Simulation summary

monoclinic Ba₂CaRuSb₃ (space group P2₁/m, No. 11) (compare: mixture) was studied in DFT (PBEsol), where its volume in PBEsol equals 32.91 Å³ per atom and its formation energy in PBEsol equals -0.772 eV per atom.

Within DFT (PBEsol), trogtalite (CoSe₂) (compare: elements) is found to have a volume in PBEsol of 15.68 Å³ per atom, a formation energy in PBEsol of -0.372 eV per atom and a largest moment on an atom in PBEsol of 0.25 μB. Experiment gives it a volume of 16.76 Å³/atom (diffraction) and a formation enthalpy of -92.5 kJ/mol (298.15 K, from cell measurements at 343 to 431 K, electrochemical cell).

Within DFT (PBEsol), monoclinic Ag₄PtSe₃ (space group P2₁/c, No. 14) (compare: mixture) is found to have a volume in PBEsol of 19.21 Å³ per atom and a formation energy in PBEsol of -0.105 eV per atom.

Within DFT (PBEsol), tetragonal Sc₂Fe₃Si₃ (space group P4/nmm, No. 129) (compare: mixture) is found to have a volume in PBEsol of 14.11 Å³ per atom, a formation energy in PBEsol of -0.703 eV per atom and a largest moment on an atom in PBEsol of 0.51 μB.

BaRh2Si2 (space group I4/mmm) (compare: structure) was studied in DFT (PBEsol), where its volume in PBEsol equals 19.70 Å³ per atom and its formation energy in PBEsol equals -0.890 eV per atom.

triclinic Be₂B₆O₁₁ (space group P1̄, No. 2) (compare: mixture) was studied in DFT (PBEsol), where its volume in PBEsol equals 7.13 Å³ per atom and its formation energy in PBEsol equals -2.536 eV per atom.

Within DFT (PBEsol), triclinic CuNiF₇ (space group P1̄, No. 2) (compare: mixture) is found to have a volume in PBEsol of 13.36 Å³ per atom, a formation energy in PBEsol of -1.294 eV per atom and a largest moment on an atom in PBEsol of 0.93 μB.

Within DFT (PBEsol), orthorhombic Ba₃TeS₂ (space group Pnma, No. 62) (compare: mixture) is found to have a volume in PBEsol of 34.92 Å³ per atom and a formation energy in PBEsol of -1.994 eV per atom.